Within r²SCAN, H2As2ZrO6 (space group P-3) (remark: doubtful: it includes the strain energy of another functional's geometry) is found to have a formation energy from the elements of -1.6 eV atom⁻¹.
Within r²SCAN+SOC, TiV2Rh9 (space group P-3m1) is found to have a DOS within ~0.4 eV of EF of 0.664 states/eV per atom.
Cu2ZnZrSe4 (space group I-42m) (+1.5% shear strain between [001] and [100]) was studied in r²SCAN, where its lowest optical phonon frequency at Γ (imaginary shown as negative) equals 52.61 cm-1.
Within GGA-PBEsol, NbWSiC3 (space group P3m1) is found to have a cell volume per atom of 12 A^3/atom.
Y2SSe2 (space group Immm) (-3% biaxial strain parallel to (100)) was studied in HSE, where its calculated band gap Eg equals 1.9 eV.
ordered W0.5Mo0.5Si (space group P4mm) was studied in GGA-PBEsol (remark: without LO-TO splitting), where its maximum zone-center phonon frequency (no LO-TO splitting) equals 382 cm-1.
Co3InN (space group Pm-3m) was studied in GGA-PBEsol, where its lowest optical phonon frequency at Γ (imaginary shown as negative) equals 162.8 cm-1.
BaPt2Zn2 (space group I4/mmm) (+2.25% shear strain between [100] and [001]) was studied in GGA-PBEsol (remark: without LO-TO splitting), where its maximum zone-center phonon frequency (no LO-TO splitting) equals 174 cm-1.
Within MACE-MPA-0 (machine-learned potential), MgCoO2 (space group P4/mmm) (remark: not the ground state) is found to have a cell volume per atom of 10 A^3/atom.
SrCl2 (strontium chloride) (space group Pnma) was studied in GGA-PBEsol, where its calculated band gap Eg equals 5.4 eV. When SrCl2 (Fm-3m) is measured, the band gap is 7.5 eV.
SnGe5S2Te4 (space group Cm) was studied in DFT-LDA (remark: doubtful), where its electron effective mass equals 0.24 m₀.
Within GGA-PBEsol, ordered Cd0.5Zn0.5PbBi2 (space group I-4) is found to have an elastic stiffness c33 of 46.49 GPa, an elastic stiffness c44 of 14.35 GPa, a Poisson's ratio (Voigt–Reuss–Hill average) of 0.367, an isotropic aggregate VP of 2.500 km/s, a polycrystalline shear wave velocity of 1.146 km/s and a Debye temperature from elastic constants of 115.2 K.
Ba4Tl3InAs4 (space group Cm) was studied in PET-OMat-S (machine-learned potential), where its isotropic shear modulus μ (Hill approximation) equals 16.89 GPa, its aggregate Young's modulus Y (VRH) equals 42.53 GPa, its Poisson's ratio (Voigt–Reuss–Hill average) equals 0.259, its isotropic aggregate VP equals 2.888 km/s, its polycrystalline shear wave velocity equals 1.646 km/s and its Debye temperature from elastic constants equals 166.5 K.
MgIn2Te4 (space group P-42m) was studied in r²SCAN, where its formation energy from the elements equals -0.6 eV atom⁻¹.
ordered YAl0.5In0.5Cl4 (space group P-1) was studied in HSE, where its calculated band gap Eg equals 3.3 eV.
Zr2Au3 (space group P4/nmm) was studied in vdW-DF-cx, where its DOS within ~0.2 eV of EF equals 0.471 states/eV per atom.
Ag2HgSnSTe3 (space group Cm) was studied in PET-OMat-S (machine-learned potential), where its cell volume per atom equals 32 A^3/atom.
ordered In0.75Al0.25As (space group Pmm2) was studied in r²SCAN+SOC, where its cell volume per atom equals 27 A^3/atom.
GaAl2N3 (space group Immm) (uniaxial strain ∥ [010]: -2.4%) was studied in r²SCAN, where its lowest optical phonon frequency at Γ (imaginary shown as negative) equals 177.0 cm-1, its directionally averaged lattice thermal conductivity κL at room temperature equals 28.84 W m⁻¹ K⁻¹ and its Tr(κL)/3 at room temperature with zero isotopic mass variance equals 29.10 W m⁻¹ K⁻¹.
Within r²SCAN+D3(BJ), S (sulfur) (space group P3221) (uniaxial strain ∥ [0001]: -0.75%) is found to have a calculated band gap Eg of 2.3 eV. In the lab, unstrained S (Fddd) shows a band gap of 2.5 eV.
Within GGA-PBEsol, MgNi2Si2 (space group I4/mmm) is found to have a DOS within ~0.2 eV of EF of 0.491 states/eV per atom, an isotropic shear modulus μ (Hill approximation) of 28.85 GPa, an aggregate Young's modulus Y (VRH) of 80.65 GPa, an elastic stiffness c11 of 177.8 GPa, an elastic stiffness c12 of 82.93 GPa and an elastic stiffness c13 of 116.6 GPa.
Within GGA-PBEsol, Sr2GaTaO6 (strontium gallium tantalate) (space group C2/m) is found to have a length of lattice vector a of 9.624 Å, a cell parameter along the b axis of 5.558 Å, a c of 5.585 Å, a ρ of 7.122 g/cm3, an average nearest-neighbour interatomic distance of 2.090 Å and a β angle of the conventional unit cell of 125.4 deg.
Within GGA-PBEsol, SrSnO3 (strontium stannate) (space group Imma) (shear strain of +6.75% between the [001] and [100] directions) is found to have a lowest optical phonon frequency at Γ (imaginary shown as negative) of 46.13 cm-1, an orientationally averaged electronic relative permittivity εr,∞ of 4.495 and a long-wavelength refractive index n∞ averaged over polarisation directions of 2.120.
Within vdW-DF-C09, RbOsF6 (space group R-3m) (remark: without LO-TO splitting) is found to have a maximum zone-center phonon frequency (no LO-TO splitting) of 664 cm-1.
Within r²SCAN+rVV10, MnCoNiZn (space group F-43m) is found to have a net magnetic moment μ of 1.2 μ_B/atom.
Within MACE-MPA-0 (machine-learned potential), MgHfZn2 (space group Fm-3m) (remark: without LO-TO splitting) is found to have a maximum zone-center phonon frequency (no LO-TO splitting) of 252 cm-1.
ordered Sc0.5In0.25Al0.25N (space group C2/m) was studied in r²SCAN, where its formation energy from the elements equals -1.4 eV atom⁻¹.
CoPt8 (space group I4/mmm) was studied in HSE, where its DOS within ~0.2 eV of EF equals 0.596 states/eV per atom, its spin polarisation of the electronic states near the Fermi level equals -2.62 % and its highest spin moment of any atom equals 2.520 Bohr magnetons.
In2MnZnF6 (space group Fm-3m) (+2% biaxial strain parallel to (110)) was studied in HSE, where its net magnetic moment μ equals 0.5 μ_B/atom.
ZrO2 (zirconia) (space group P42/nmc) (external pressure of 5 GPa) was studied in GGA-PBEsol (remark: without LO-TO splitting), where its maximum zone-center phonon frequency (no LO-TO splitting) equals 665 cm-1. When ZrO2 (tetragonal, P42/nmc) at ambient pressure is measured, the highest zone-centre phonon is 648 cm⁻¹ (powder, Raman spectroscopy).
Within DD-r²SCANH, GaSeI (space group C2/m) (on the lattice of AlSeI) is found to have a calculated band gap Eg of 2.8 eV.
Within r²SCAN, Rb3RhH6 (space group Fm-3m) (under uniaxial strain of -2.4% in the [110] direction, other dimensions fixed) (remark: without LO-TO splitting) is found to have a maximum zone-center phonon frequency (no LO-TO splitting) of 1961 cm-1.